| compound | symmetry | case | method | remark | result | observed |
|---|---|---|---|---|---|---|
| Pb2ZrHfO6 | P4/mmm | - | GW (G0W0@PBE) | - | calculated band-gap energy 2.56 eV | - |
| CaFe₂S₄ | I4₁/amd | external pressure of 9 GPa | GGA-PBE | doubtful: the average over energy may be far from the value at the Fermi level itself, and can even change the other way | density of states within about 0.4 eV of the Fermi energy 0.516 states/eV per atom | - |
| CdZnS2 | P-4m2 | +1% uniaxial strain along [110] | GLLB-SC | - | CBM effective mass 0.19 m₀ | - |
| Zr₇C₃N₄ | C2/m | (001)-plane biaxial strain: +1.6% | GGA-PBE | - | unit cell dimension a 14.57 Å; b-axis lattice constant 3.339 Å; unit-cell edge length c 8.000 Å; density ρ 6.752 g/cm3; average nearest-neighbour interatomic distance 2.321 Å; shortest center-to-vertex distance in the N coordination polyhedron 2.315 Å | - |
| layered hexagonal AlN | - | - | DFT-LDA | - | calculated min. direct gap 3.857 eV | AlN (F-43m): smallest direct gap = 5.93 eV (film, spectroscopic ellipsometry) |
| KCu₂NbSe₄ | Ama2 | external pressure of 1 GPa | GGA-PBE | - | calculated min. direct gap 1.422 eV | - |
| RuIr₃Ni₂Si₃ | P3m1 | - | DFT-LDA | - | calculated band-gap energy 0.00 eV | - |
| SnCdZn2O4 | Pm | - | GGA-PBE | - | atomic volume 14.6 Å³/atom | - |
| FeCoB₂ | I-4m2 | (001)-plane biaxial strain: -1.5% | MACE-MPA-0 (machine-learned potential) | - | atomic volume 7.7 Å³/atom | - |
| NaCuO2 | Cmc21 | - | r2SCAN meta-GGA | - | enthalpy of formation -1.11 eV per atom | - |
| PbPd₂O₃ | Cmmm | - | r2SCAN+rVV10 | - | density of states within about 0.2 eV of the Fermi energy 0.537 states/eV per atom | - |
| NaLaHf₂O₆ | I-42m | (110)-plane biaxial strain: -2% | SevenNet-0 (machine-learned potential) | - | atomic volume 13.1 Å³/atom | - |